Relaxed structures from a DFT study of Au on Bi's site in Bi2Te3 (R-3m)

They can include metastable forms and reference structures, such as a clean host or a free molecule. Learned potentials proposed many of the starting structures, and made any amorphous part.

A periodic cell (AuBi37Te57, charge -1, atomic moments summing to 0.6 μB), relaxed in r2SCAN+rVV10:
95
Lattice="-4.3949 10.1496 -10.4599 -15.3822 3.8061 0 -4.3949 12.687 10.4599" pbc="T T T"
Bi -17.61 12.683 -8.439
Bi -13.205 12.695 -8.417
Bi -8.815 12.666 -8.437
Te -4.402 7.604 -6.73
Te -15.393 11.42 -6.725
Te -10.996 11.416 -6.729
Te -6.601 11.403 -6.739
Te -17.583 15.22 -6.736
Te -13.181 15.24 -6.744
Te -8.779 15.219 -6.732
Te -13.198 17.775 -3.777
Te -10.982 6.356 -3.718
Te -6.579 6.363 -3.694
Te -17.589 10.161 -3.702
Te -13.172 10.163 -3.728
Te -8.764 10.17 -3.698
Te -4.387 10.165 -3.703
Te -15.399 13.973 -3.707
Te -10.966 13.966 -3.731
Te -6.58 13.962 -3.695
Te -17.583 17.783 -3.68
Te -8.774 17.771 -3.718
Bi -13.124 12.724 -2.057
Bi -10.996 16.482 -2.081
Bi -13.17 20.266 -2.051
Bi -13.171 5.081 -2.028
Bi -8.76 5.097 -2.016
Bi -15.353 8.899 -2.028
Bi -10.949 8.901 -2.025
Bi -6.554 8.901 -1.985
Bi -17.556 12.686 -2.008
Bi -19.764 16.5 -1.998
Bi -6.576 16.499 -2.009
Bi -17.54 20.311 -1.973
Bi -8.779 20.306 -2.009
Bi -4.379 5.202 -1.898
Bi -8.668 12.644 -1.906
Bi -15.469 16.443 -1.922
Te -10.995 3.808 0.008
Te -6.602 3.821 0.022
Te -2.193 3.785 -0.008
Te -13.19 7.605 -0.008
Te -8.786 7.615 0.006
Te -4.387 7.663 0.028
Te -15.38 11.41 -0.007
Te -10.99 11.416 0
Te -6.564 11.4 0.004
Te -17.611 15.197 0.033
Te -13.173 15.216 0.005
Te -8.818 15.253 -0.013
Te -19.776 19.027 0.026
Te -15.374 19.025 0.047
Te -11.011 19.023 0.018
Te -21.979 22.838 0.015
Te -17.579 22.834 0.04
Te -13.187 22.832 0.011
Te -8.794 22.822 0.003
Bi -15.402 6.322 2.025
Bi -10.994 6.338 2.022
Bi -17.586 10.128 1.995
Bi -13.194 10.126 2.016
Bi -8.765 10.157 2.042
Bi -15.42 13.913 2.033
Bi -11.013 13.942 2.024
Bi -6.63 13.934 1.998
Bi -13.216 17.735 2.041
Bi -8.815 17.747 2.035
Bi -15.413 21.543 2.047
Bi -11.016 21.537 2.019
Bi -19.794 21.568 2.039
Bi -6.568 6.4 2.063
Bi -17.648 17.703 2.058
Au -4.207 10.138 3.167
Te -15.381 8.851 3.707
Te -10.984 8.881 3.708
Te -13.186 12.666 3.714
Te -8.797 12.68 3.731
Te -15.414 16.443 3.736
Te -19.87 16.531 3.738
Te -10.987 16.466 3.738
Te -6.61 16.466 3.717
Te -17.594 20.274 3.734
Te -13.188 20.273 3.739
Te -6.57 8.924 3.785
Te -17.449 12.534 3.785
Te -6.591 11.423 6.749
Te -19.778 19.043 6.731
Te -15.337 11.413 6.788
Te -10.989 11.427 6.758
Te -17.574 15.212 6.753
Te -13.174 15.231 6.755
Te -8.79 15.257 6.757
Bi -10.924 13.992 8.436
Bi -6.605 13.981 8.419
Bi -15.346 13.963 8.463

A periodic cell (AuBi37Te57, charge +1, atomic moments summing to 0.6 μB), relaxed in r2SCAN+rVV10:
95
Lattice="-4.3949 10.1496 -10.4599 -15.3822 3.8061 0 -4.3949 12.687 10.4599" pbc="T T T"
Bi -8.775 12.725 -8.459
Bi -17.595 12.718 -8.433
Bi -13.161 12.71 -8.437
Te -8.784 15.24 -6.762
Te -13.149 15.254 -6.771
Te -4.393 7.637 -6.715
Te -6.59 11.44 -6.745
Te -15.361 11.467 -6.733
Te -10.956 11.457 -6.746
Te -17.576 15.243 -6.738
Te -10.969 6.344 -3.74
Te -6.572 6.399 -3.726
Te -17.558 10.227 -3.719
Te -13.164 10.204 -3.718
Te -8.762 10.185 -3.696
Te -4.415 10.213 -3.713
Te -15.372 14.003 -3.712
Te -10.874 13.967 -3.662
Te -6.581 13.972 -3.673
Te -13.201 17.711 -3.676
Te -8.766 17.728 -3.663
Te -17.587 17.759 -3.662
Bi -8.737 5.097 -2.053
Bi -4.36 5.112 -2.041
Bi -10.967 8.899 -2.03
Bi -6.565 8.91 -1.975
Bi -13.113 12.749 -2.037
Bi -17.609 12.755 -2.045
Bi -19.781 16.523 -1.968
Bi -15.428 16.464 -1.952
Bi -10.965 16.501 -1.951
Bi -17.592 20.297 -1.968
Bi -13.229 20.271 -1.977
Bi -8.77 20.267 -1.979
Bi -15.35 9.115 -1.917
Bi -8.709 12.664 -1.945
Bi -6.568 16.491 -1.947
Te -2.164 3.774 -0.065
Te -4.376 7.509 -0.125
Te -13.188 7.582 -0.054
Te -15.361 11.405 -0.06
Te -11.004 3.818 -0.035
Te -6.575 3.823 -0.024
Te -8.785 7.615 -0.018
Te -10.984 11.417 -0.003
Te -13.189 15.204 0.045
Te -11.014 19.028 0.046
Te -21.975 22.832 0.047
Te -17.569 22.824 0.047
Te -13.169 22.839 -0.03
Te -8.748 15.187 0.119
Te -19.783 19.02 0.103
Te -15.437 19.003 0.118
Te -6.403 11.326 0.198
Te -17.756 15.15 0.204
Au -4.398 10.133 1.807
Bi -10.999 6.349 2.025
Bi -15.393 6.351 1.993
Bi -6.581 6.403 1.977
Bi -17.628 10.149 1.976
Bi -13.168 10.089 2.04
Bi -8.772 10.168 2.014
Bi -19.782 21.622 2.045
Bi -15.359 21.587 2.049
Bi -10.972 21.588 2.043
Bi -11.028 13.925 2.081
Bi -15.429 14.03 2.143
Bi -13.174 17.763 2.084
Bi -8.831 17.78 2.059
Bi -6.619 14.04 2.204
Bi -17.587 17.875 2.16
Te -6.339 9.056 3.501
Te -17.86 12.819 3.476
Te -15.41 8.886 3.689
Te -10.974 8.855 3.732
Te -13.222 12.614 3.758
Te -8.817 12.643 3.771
Te -15.371 16.498 3.816
Te -10.99 16.466 3.774
Te -6.631 16.588 3.79
Te -13.16 20.307 3.753
Te -17.53 20.39 3.778
Te -19.753 16.857 4.235
Te -19.81 18.658 6.374
Te -17.546 15.101 6.745
Te -8.809 15.131 6.664
Te -13.19 15.213 6.733
Te -6.657 11.268 6.757
Te -15.396 11.393 6.779
Te -11.025 11.378 6.77
Bi -6.667 13.826 8.345
Bi -10.955 13.974 8.396
Bi -17.512 17.652 8.367
Bi -15.325 13.925 8.474
Te -19.774 16.492 10.445

A periodic cell (AuBi37Te57), relaxed in r2SCAN+rVV10:
95
Lattice="-4.3949 10.1496 -10.4599 -15.3822 3.8061 0 -4.3949 12.687 10.4599" pbc="T T T"
Bi -17.576 12.679 -8.413
Bi -13.178 12.691 -8.423
Bi -8.799 12.7 -8.425
Te -4.397 7.606 -6.711
Te -15.373 11.409 -6.707
Te -10.982 11.413 -6.708
Te -6.595 11.431 -6.702
Te -17.588 15.227 -6.7
Te -13.208 15.209 -6.674
Te -8.776 15.247 -6.689
Te -10.964 6.35 -3.762
Te -6.583 6.358 -3.752
Te -13.158 10.142 -3.773
Te -17.571 10.157 -3.777
Te -8.779 10.155 -3.761
Te -4.394 10.154 -3.779
Te -15.35 13.945 -3.78
Te -10.954 13.958 -3.772
Te -6.576 13.965 -3.777
Te -17.576 17.77 -3.789
Te -13.128 17.803 -3.819
Te -8.765 17.795 -3.794
Bi -13.16 5.084 -2.055
Bi -4.379 5.07 -2.071
Bi -15.364 8.882 -2.078
Bi -17.553 12.72 -2.066
Bi -8.803 12.724 -2.097
Bi -19.744 16.502 -2.057
Bi -15.376 16.494 -2.06
Bi -6.594 16.514 -2.064
Bi -10.992 16.558 -2.078
Bi -17.578 20.318 -2.085
Bi -13.177 20.305 -2.094
Bi -8.771 20.323 -2.066
Bi -8.778 5.089 -2.018
Bi -10.968 8.885 -2.022
Bi -6.58 8.898 -2.044
Bi -13.163 12.669 -2.024
Te -17.487 15.283 -0.141
Te -15.375 3.826 0.001
Te -10.98 3.815 0.007
Te -6.576 3.841 0.006
Te -2.195 3.836 -0.003
Te -13.182 7.617 -0.006
Te -8.778 7.623 0.018
Te -15.377 11.413 -0.045
Te -10.958 11.422 -0.007
Te -13.161 15.237 -0.032
Te -8.788 15.212 -0.01
Te -19.779 19.042 -0.033
Te -15.376 19.05 -0.04
Te -10.973 19.041 -0.018
Te -21.974 22.843 -0.012
Te -17.579 22.838 -0.018
Te -13.184 22.846 0.004
Te -4.402 7.89 0.17
Te -6.368 11.291 0.174
Au -4.429 10.145 1.761
Bi -17.583 17.725 1.948
Bi -17.617 10.17 2.012
Bi -13.188 10.167 2.029
Bi -11.003 13.943 2.034
Bi -6.61 13.93 2
Bi -15.421 13.996 1.952
Bi -8.787 17.749 2.027
Bi -13.186 17.765 2.02
Bi -19.784 21.548 2.037
Bi -15.393 21.553 2.031
Bi -10.989 21.581 2.038
Bi -15.387 6.367 2.052
Bi -10.996 6.352 2.051
Bi -6.624 6.429 2.163
Bi -8.748 10.091 2.155
Te -17.905 12.898 3.424
Te -19.774 16.124 3.426
Te -13.245 12.71 3.728
Te -15.394 16.496 3.712
Te -10.995 16.499 3.743
Te -17.597 20.247 3.733
Te -13.188 20.3 3.747
Te -15.396 8.932 3.756
Te -11.026 8.887 3.784
Te -6.643 8.871 3.84
Te -8.788 12.705 3.768
Te -6.577 16.473 3.755
Te -15.409 11.453 6.663
Te -10.98 11.459 6.683
Te -6.57 11.459 6.675
Te -17.564 15.243 6.681
Te -13.173 15.245 6.706
Te -8.784 15.271 6.722
Te -19.765 18.996 6.674
Bi -15.38 13.977 8.405
Bi -6.563 13.954 8.431
Bi -10.998 13.989 8.465

A periodic cell (AuBi37Te57, charge +2), relaxed in r2SCAN+rVV10:
95
Lattice="-4.3949 10.1496 -10.4599 -15.3822 3.8061 0 -4.3949 12.687 10.4599" pbc="T T T"
Bi -8.772 12.71 -8.453
Bi -17.593 12.722 -8.437
Bi -13.154 12.713 -8.428
Te -8.785 15.238 -6.757
Te -4.394 7.644 -6.699
Te -10.961 11.445 -6.724
Te -6.589 11.443 -6.723
Te -15.367 11.48 -6.715
Te -17.582 15.252 -6.723
Te -13.139 15.282 -6.746
Te -10.971 6.322 -3.789
Te -6.587 6.361 -3.795
Te -17.56 10.207 -3.785
Te -13.169 10.187 -3.78
Te -8.777 10.158 -3.773
Te -4.413 10.201 -3.774
Te -15.356 13.978 -3.787
Te -10.917 13.971 -3.751
Te -6.575 13.959 -3.733
Te -13.169 17.717 -3.712
Te -8.792 17.714 -3.713
Te -17.582 17.753 -3.738
Bi -8.762 5.076 -2.08
Bi -4.381 5.087 -2.09
Bi -10.988 8.881 -2.065
Bi -17.628 12.736 -2.095
Bi -13.149 12.729 -2.061
Bi -8.801 12.688 -2.083
Bi -15.359 16.492 -2.085
Bi -6.585 8.873 -2.045
Bi -15.362 9.084 -1.976
Bi -19.781 16.514 -2.007
Bi -6.584 16.482 -1.979
Bi -17.61 20.284 -1.995
Bi -13.241 20.274 -1.99
Bi -8.773 20.259 -2.013
Bi -10.951 16.497 -1.949
Te -4.374 7.494 -0.171
Te -10.998 3.811 -0.051
Te -2.181 3.779 -0.076
Te -13.19 7.582 -0.069
Te -15.361 11.386 -0.093
Te -6.575 3.811 -0.042
Te -8.785 7.615 -0.037
Te -10.97 11.406 -0.017
Te -13.217 15.197 0.018
Te -11.017 19.016 0.021
Te -21.976 22.826 0.026
Te -17.571 22.828 0.032
Te -13.163 22.841 -0.046
Te -8.759 15.168 0.091
Te -19.798 19.017 0.084
Te -15.46 18.966 0.085
Te -6.335 11.306 0.242
Te -17.81 15.115 0.231
Au -4.388 10.141 1.755
Bi -6.563 6.364 1.922
Bi -17.634 10.113 1.939
Bi -15.388 6.352 1.993
Bi -10.993 6.354 2.019
Bi -13.168 10.099 2.035
Bi -8.771 10.18 2.005
Bi -19.775 21.632 2.047
Bi -15.348 21.583 2.039
Bi -10.962 21.596 2.045
Bi -11.025 13.928 2.077
Bi -15.412 14.049 2.111
Bi -13.169 17.772 2.083
Bi -8.821 17.78 2.055
Bi -6.621 14.051 2.218
Bi -17.601 17.868 2.179
Te -6.256 9.091 3.434
Te -17.919 12.858 3.436
Te -15.421 8.895 3.707
Te -10.972 8.855 3.757
Te -13.245 12.627 3.767
Te -8.838 12.652 3.796
Te -15.381 16.507 3.829
Te -10.999 16.472 3.786
Te -6.639 16.599 3.811
Te -13.165 20.312 3.768
Te -17.534 20.4 3.799
Te -19.797 16.85 4.248
Te -19.786 18.707 6.357
Te -8.811 15.111 6.61
Te -11.031 11.349 6.716
Te -6.657 11.255 6.707
Te -15.41 11.383 6.717
Te -17.545 15.099 6.701
Te -13.185 15.195 6.681
Bi -6.664 13.83 8.305
Bi -15.337 13.914 8.441
Bi -10.971 13.939 8.354
Bi -17.517 17.647 8.359
Te -4.397 12.682 10.43

A periodic cell (AuBi37Te57, charge -2), relaxed in r2SCAN+rVV10:
95
Lattice="-4.3949 10.1496 -10.4599 -15.3822 3.8061 0 -4.3949 12.687 10.4599" pbc="T T T"
Bi -17.592 12.687 -8.426
Bi -13.188 12.697 -8.411
Bi -8.795 12.696 -8.426
Te -4.4 7.608 -6.704
Te -15.39 11.425 -6.697
Te -10.988 11.431 -6.699
Te -6.599 11.424 -6.708
Te -17.582 15.23 -6.707
Te -13.183 15.235 -6.711
Te -8.792 15.246 -6.694
Te -10.984 6.343 -3.758
Te -13.186 10.158 -3.761
Te -8.786 17.757 -3.759
Te -6.579 6.354 -3.736
Te -17.588 10.166 -3.731
Te -8.775 10.159 -3.743
Te -4.387 10.156 -3.747
Te -6.577 13.948 -3.737
Te -15.392 13.969 -3.727
Te -10.972 13.951 -3.75
Te -17.571 17.749 -3.719
Te -13.236 17.729 -3.707
Bi -11.013 16.468 -2.054
Bi -13.19 5.074 -2.043
Bi -8.774 5.082 -2.041
Bi -15.382 8.892 -2.034
Bi -10.975 8.895 -2.045
Bi -6.568 8.904 -2.005
Bi -17.572 12.705 -2.005
Bi -13.149 12.703 -2.046
Bi -19.764 16.482 -2.002
Bi -6.599 16.486 -2.036
Bi -17.562 20.292 -2.016
Bi -13.195 20.253 -2.048
Bi -8.807 20.292 -2.047
Bi -4.391 5.199 -1.923
Bi -8.698 12.648 -1.945
Bi -15.467 16.435 -1.912
Te -10.989 3.8 -0.003
Te -6.602 3.795 -0.004
Te -2.196 3.8 0
Te -13.186 7.611 -0.007
Te -8.794 7.608 -0.013
Te -4.4 7.667 0.019
Te -15.381 11.425 0
Te -10.99 11.417 -0.009
Te -6.564 11.4 0.005
Te -17.633 15.193 0.036
Te -13.165 15.219 0.013
Te -8.79 15.232 0.001
Te -19.777 19.031 0.015
Te -15.363 19.034 0.027
Te -10.986 19.028 0.014
Te -21.973 22.836 0.005
Te -17.573 22.832 0.017
Te -13.183 22.841 0.011
Te -8.79 22.83 0.002
Bi -10.978 6.346 2.039
Bi -15.388 6.35 2.036
Bi -13.178 10.145 2.037
Bi -17.595 10.205 2.05
Bi -10.977 13.933 2.046
Bi -13.202 17.737 2.048
Bi -8.79 17.739 2.041
Bi -19.779 21.562 2.046
Bi -10.998 21.554 2.032
Bi -6.568 6.399 2.055
Bi -8.726 10.136 2.055
Bi -15.44 13.933 2.052
Bi -6.561 13.903 2.058
Bi -17.627 17.701 2.059
Bi -15.395 21.557 2.051
Au -4.39 10.119 3.329
Te -15.386 8.884 3.743
Te -10.982 8.882 3.743
Te -13.184 12.683 3.745
Te -6.669 8.831 3.799
Te -17.493 12.636 3.81
Te -8.774 12.664 3.774
Te -15.398 16.473 3.774
Te -10.982 16.476 3.765
Te -6.596 16.478 3.754
Te -19.78 16.554 3.796
Te -17.584 20.288 3.755
Te -13.186 20.291 3.767
Te -15.354 11.398 6.728
Te -10.984 11.405 6.712
Te -6.593 11.409 6.705
Te -17.574 15.211 6.706
Te -13.174 15.215 6.707
Te -8.788 15.253 6.725
Te -19.779 19.046 6.714
Bi -15.37 13.946 8.426
Bi -10.951 13.977 8.418
Bi -6.621 13.976 8.412

A periodic cell (AuBi37Te57, charge +1, atomic moments summing to 0.6 μB), relaxed in r2SCAN+rVV10:
95
Lattice="-4.3949 10.1496 -10.4599 -15.3822 3.8061 0 -4.3949 12.687 10.4599" pbc="T T T"
Bi -6.569 8.911 -8.405
Bi -17.59 12.725 -8.422
Bi -13.151 12.723 -8.411
Bi -8.766 12.727 -8.444
Te -4.392 7.653 -6.68
Te -15.367 11.483 -6.697
Te -10.957 11.461 -6.706
Te -6.589 11.451 -6.71
Te -17.583 15.253 -6.707
Te -13.142 15.277 -6.717
Te -8.779 15.251 -6.727
Te -10.966 6.333 -3.771
Te -6.575 6.373 -3.764
Te -17.557 10.216 -3.755
Te -13.165 10.197 -3.757
Te -8.769 10.174 -3.738
Te -4.408 10.209 -3.747
Te -15.358 13.991 -3.75
Te -10.88 13.959 -3.702
Te -6.57 13.954 -3.702
Te -13.199 17.7 -3.675
Te -8.787 17.719 -3.704
Te -17.58 17.751 -3.708
Bi -8.751 5.088 -2.059
Bi -17.612 12.758 -2.057
Bi -4.373 5.118 -2.042
Bi -10.979 8.892 -2.043
Bi -6.578 8.9 -2.005
Bi -13.118 12.744 -2.044
Bi -8.725 12.661 -1.969
Bi -19.77 16.515 -1.973
Bi -15.422 16.461 -1.982
Bi -10.974 16.487 -1.96
Bi -6.587 16.485 -1.975
Bi -17.606 20.29 -1.99
Bi -13.239 20.257 -1.988
Bi -8.78 20.258 -1.998
Bi -15.361 9.095 -1.948
Te -2.175 3.784 -0.058
Te -4.374 7.532 -0.115
Te -15.357 11.396 -0.067
Te -10.998 3.819 -0.034
Te -6.576 3.815 -0.027
Te -13.184 7.587 -0.044
Te -8.785 7.616 -0.016
Te -10.981 11.412 0.004
Te -13.197 15.206 0.044
Te -11.01 19.026 0.044
Te -21.973 22.832 0.044
Te -17.566 22.833 0.047
Te -13.157 22.849 -0.027
Te -8.756 15.187 0.111
Te -19.788 19.024 0.102
Te -15.448 18.985 0.107
Te -6.392 11.337 0.207
Te -17.757 15.139 0.203
Au -4.394 10.131 1.822
Bi -15.388 6.359 2.009
Bi -10.986 6.359 2.046
Bi -6.563 6.403 1.988
Bi -17.618 10.157 1.995
Bi -8.753 10.173 2.043
Bi -13.161 10.1 2.063
Bi -11.021 13.928 2.096
Bi -15.426 14.04 2.144
Bi -13.17 17.773 2.098
Bi -8.817 17.788 2.076
Bi -19.773 21.632 2.063
Bi -15.347 21.594 2.062
Bi -6.625 14.038 2.2
Bi -17.598 17.85 2.171
Te -6.333 9.054 3.515
Te -17.852 12.835 3.513
Te -15.41 8.892 3.736
Te -10.969 8.859 3.78
Te -13.23 12.633 3.788
Te -8.827 12.657 3.815
Te -15.378 16.509 3.849
Te -10.994 16.478 3.805
Te -6.631 16.586 3.817
Te -13.161 20.321 3.788
Te -17.533 20.388 3.807
Te -19.793 16.81 4.231
Te -19.78 18.682 6.344
Te -8.806 15.135 6.642
Te -6.653 11.263 6.724
Te -15.404 11.389 6.73
Te -11.021 11.36 6.735
Te -17.541 15.103 6.718
Te -13.18 15.2 6.705
Bi -6.658 13.842 8.323
Bi -10.963 13.959 8.388
Bi -17.519 17.652 8.365
Bi -15.335 13.919 8.46
Te -19.775 16.491 10.446

A periodic cell (AuBi19Te30), relaxed in r2SCAN+rVV10 with forces of up to 0.10 eV/Å left:
50
Lattice="-10.9873 3.8061 0 -2.1975 6.3435 -10.4599 -2.1975 -8.8809 -10.4599" pbc="T T T"
Bi -8.751 -0.003 -18.929
Bi -13.189 0.004 -18.846
Te -10.973 -1.254 -17.119
Te -6.616 -1.294 -17.136
Te -13.169 2.521 -17.133
Te -13.178 -2.485 -14.257
Te -4.373 -2.484 -14.268
Te -6.568 1.296 -14.254
Te -13.183 5.119 -14.266
Te -8.763 -2.491 -14.249
Te -10.949 1.306 -14.225
Te -8.814 5.076 -14.22
Bi -10.986 -3.793 -12.506
Bi -6.567 -3.769 -12.49
Bi -13.174 0.009 -12.541
Bi -8.762 0 -12.479
Bi -4.403 0.011 -12.481
Bi -6.58 3.805 -12.489
Bi -10.969 3.863 -12.538
Bi -13.219 7.631 -12.524
Te -8.796 -5.066 -10.482
Te -4.404 -5.064 -10.492
Te -10.977 -1.26 -10.461
Te -2.211 6.334 -10.473
Te -6.525 -1.302 -10.44
Te -4.412 2.526 -10.445
Te -8.821 2.563 -10.429
Te -11.021 6.334 -10.436
Te -6.606 6.328 -10.448
Te -2.487 -1.417 -10.129
Bi -2.177 -6.348 -8.414
Bi -8.719 -2.507 -8.427
Au -4.336 -2.501 -8.445
Bi -11.03 1.251 -8.372
Bi -6.602 1.27 -8.356
Bi -8.824 5.065 -8.386
Bi -4.391 5.067 -8.386
Bi -2.233 1.256 -8.337
Te -6.259 -3.659 -6.952
Te -2.329 -3.821 -6.785
Te -4.453 -0.098 -6.712
Te -8.817 -0.058 -6.621
Te -11.032 3.761 -6.613
Te -6.617 3.778 -6.636
Te -2.22 3.81 -6.618
Te -2.215 -1.248 -3.813
Te -8.78 2.576 -3.792
Te -4.395 2.558 -3.806
Bi -6.601 1.309 -2.023
Bi -2.21 1.324 -2.021

A periodic cell (AuBi19Te30, charge +2), relaxed in r2SCAN+rVV10:
50
Lattice="-10.9873 3.8061 0 -2.1975 6.3435 -10.4599 -2.1975 -8.8809 -10.4599" pbc="T T T"
Bi -13.249 0.087 -18.88
Bi -8.979 -0.082 -18.724
Te -11.154 -1.35 -17.12
Te -6.703 -1.289 -17.082
Te -13.385 2.569 -17.108
Te -9.216 2.329 -16.655
Te -10.821 1.465 -14.543
Te -8.848 -2.413 -14.269
Te -6.584 1.357 -14.26
Te -4.455 -2.474 -14.211
Te -13.22 -2.434 -14.236
Te -13.186 5.171 -14.242
Bi -10.975 3.928 -12.586
Bi -11.03 -3.737 -12.499
Bi -8.746 0.05 -12.498
Bi -4.39 0.07 -12.491
Bi -6.619 3.808 -12.461
Bi -13.232 7.657 -12.483
Bi -6.721 -3.536 -12.378
Bi -13.507 -0.085 -12.325
Te -2.285 -8.81 -10.489
Te -4.618 -5.101 -10.531
Te -6.618 -1.304 -10.493
Te -13.179 2.752 -10.511
Te -11.01 6.393 -10.487
Te -8.834 -4.998 -10.434
Te -11.017 -1.238 -10.416
Te -8.791 2.519 -10.408
Te -4.446 2.566 -10.432
Te -6.636 6.441 -10.43
Au -3.347 -3.071 -9.161
Bi -8.884 5.041 -8.469
Bi -4.446 5.146 -8.453
Bi -2.323 -6.265 -8.359
Bi -8.944 -2.54 -8.31
Bi -11.112 1.263 -8.328
Bi -2.194 1.381 -8.317
Bi -6.655 1.415 -8.247
Te -2.441 -3.745 -6.702
Te -2.216 3.909 -6.677
Te -8.885 0.02 -6.617
Te -11.024 3.815 -6.628
Te -6.702 3.878 -6.638
Te -4.396 0.378 -6.202
Te -4.397 2.321 -4.218
Te -2.197 -1.306 -3.827
Te -6.591 -1.148 -3.769
Te -8.849 2.629 -3.796
Bi -2.218 1.172 -2.169
Bi -6.667 1.321 -2.099

A periodic cell (AuBi19Te30, charge -2), relaxed in r2SCAN+rVV10 with forces of up to 0.13 eV/Å left:
50
Lattice="-10.9873 3.8061 0 -2.1975 6.3435 -10.4599 -2.1975 -8.8809 -10.4599" pbc="T T T"
Bi -13.199 -0.014 -18.902
Bi -8.789 0.104 -18.853
Te -11.038 -1.316 -17.158
Te -6.63 -1.293 -17.157
Te -13.243 2.509 -17.196
Te -13.206 -2.5 -14.278
Te -8.794 -2.496 -14.293
Te -4.396 -2.487 -14.28
Te -11.017 1.306 -14.264
Te -6.585 1.311 -14.296
Te -13.163 5.088 -14.243
Bi -11.011 -3.771 -12.552
Bi -13.242 7.625 -12.561
Bi -6.586 -3.762 -12.511
Bi -13.165 0.03 -12.517
Bi -8.735 -0.003 -12.503
Bi -4.417 -0.001 -12.503
Bi -11.012 3.79 -12.483
Bi -6.601 3.856 -12.538
Te -8.819 -5.058 -10.49
Te -4.442 -4.999 -10.473
Te -11 -1.27 -10.505
Te -6.598 -1.268 -10.514
Te -2.231 -1.277 -10.497
Te -8.803 2.524 -10.469
Te -4.418 2.53 -10.469
Te -11.042 6.333 -10.463
Te -6.635 6.328 -10.493
Bi -2.216 -6.335 -8.484
Bi -8.706 -2.595 -8.388
Bi -11.02 1.202 -8.389
Bi -6.595 1.224 -8.417
Bi -8.839 5.063 -8.438
Bi -4.434 5.082 -8.443
Bi -2.288 1.225 -8.326
Au -3.375 -1.957 -7.992
Te -2.173 -3.948 -6.678
Te -6.579 -3.835 -6.728
Te -8.796 -0.061 -6.671
Te -11.025 3.738 -6.655
Te -6.643 3.761 -6.698
Te -2.237 3.8 -6.688
Te -4.501 -0.02 -6.589
Te -6.595 -1.209 -3.81
Te -2.223 -1.214 -3.829
Te -8.801 2.57 -3.825
Te -4.406 2.592 -3.805
Bi -6.622 1.284 -2.06
Bi -2.223 1.408 -1.987
Te -0.03 -0.016 -0.054

A periodic cell (AuBi19Te30, charge +2), relaxed in HSE06:
50
Lattice="-10.9873 3.8061 0 -2.1975 6.3435 -10.4599 -2.1975 -8.8809 -10.4599" pbc="T T T"
Bi -8.757 -0.032 -18.99
Bi -13.135 0.071 -18.841
Te -6.605 -1.275 -17.203
Te -10.946 -1.234 -17.168
Te -13.245 2.572 -17.188
Te -13.15 -2.527 -14.298
Te -8.738 -2.475 -14.224
Te -4.363 -2.485 -14.247
Te -10.985 1.294 -14.176
Te -6.57 1.271 -14.21
Te -13.112 5.073 -14.153
Te -8.858 4.997 -14.13
Bi -13.224 -0.077 -12.558
Bi -8.858 0.049 -12.581
Bi -10.969 -3.805 -12.537
Bi -4.353 0.03 -12.487
Bi -6.533 3.745 -12.474
Bi -13.222 7.598 -12.492
Bi -6.537 -3.582 -12.389
Bi -10.973 3.811 -12.448
Te -4.426 -5.281 -10.701
Te -8.769 -5.066 -10.517
Te -10.982 -1.272 -10.498
Te -6.592 6.317 -10.455
Te -8.722 2.496 -10.35
Te -4.414 2.48 -10.409
Te -11.034 6.314 -10.383
Te -6.355 -1.439 -10.325
Te -2.45 -1.384 -10.216
Au -4.402 -2.575 -8.763
Bi -2.246 -6.326 -8.547
Bi -8.796 -2.521 -8.428
Bi -11.027 1.296 -8.427
Bi -8.806 5.094 -8.399
Bi -4.376 5.108 -8.413
Bi -2.168 1.347 -8.236
Bi -6.619 1.405 -8.174
Te -6.245 -3.614 -7.098
Te -2.596 -3.629 -7.062
Te -8.865 -0.058 -6.651
Te -2.156 3.874 -6.66
Te -10.977 3.748 -6.638
Te -6.63 3.858 -6.603
Te -4.397 0.389 -6.096
Te -4.422 2.243 -4.064
Te -2.158 -1.426 -3.844
Te -8.806 2.525 -3.761
Bi -2.14 1.165 -2.128
Bi -6.667 1.197 -2.036
Te -0.016 0.01 -0.023

A periodic cell (AuBi19Te30, charge +1, net moment 1 μB), relaxed in HSE06:
50
Lattice="-10.9873 3.8061 0 -2.1975 6.3435 -10.4599 -2.1975 -8.8809 -10.4599" pbc="T T T"
Bi -8.758 0.022 -18.958
Bi -13.142 0.068 -18.848
Te -6.604 -1.271 -17.203
Te -10.959 -1.242 -17.174
Te -13.23 2.56 -17.182
Te -13.151 -2.509 -14.284
Te -8.745 -2.472 -14.227
Te -4.365 -2.48 -14.246
Te -10.955 1.295 -14.167
Te -6.572 1.283 -14.221
Te -13.12 5.072 -14.155
Te -8.883 4.989 -14.113
Bi -10.968 -3.795 -12.542
Bi -13.199 -0.042 -12.536
Bi -8.806 0.037 -12.546
Bi -4.362 0.03 -12.496
Bi -6.56 3.769 -12.472
Bi -13.225 7.605 -12.49
Bi -6.541 -3.571 -12.376
Bi -11.05 3.767 -12.386
Te -4.419 -5.242 -10.672
Te -8.774 -5.058 -10.509
Te -10.99 -1.269 -10.507
Te -6.59 6.325 -10.472
Te -6.389 -1.42 -10.363
Te -8.719 2.498 -10.366
Te -4.413 2.487 -10.413
Te -11.024 6.32 -10.4
Te -2.394 -1.357 -10.275
Au -4.392 -2.595 -8.694
Bi -2.227 -6.292 -8.508
Bi -8.778 -2.542 -8.43
Bi -11.035 1.28 -8.422
Bi -8.804 5.099 -8.412
Bi -4.376 5.117 -8.437
Bi -2.174 1.319 -8.28
Bi -6.626 1.387 -8.198
Te -6.336 -3.664 -7.027
Te -2.496 -3.677 -7.002
Te -8.853 -0.061 -6.661
Te -10.976 3.751 -6.652
Te -2.168 3.851 -6.69
Te -6.629 3.846 -6.626
Te -4.401 0.347 -6.127
Te -4.411 2.224 -4.106
Te -2.16 -1.403 -3.832
Te -8.813 2.528 -3.77
Bi -6.664 1.178 -2.066
Bi -2.144 1.184 -2.121
Te -0.02 0.011 -0.035
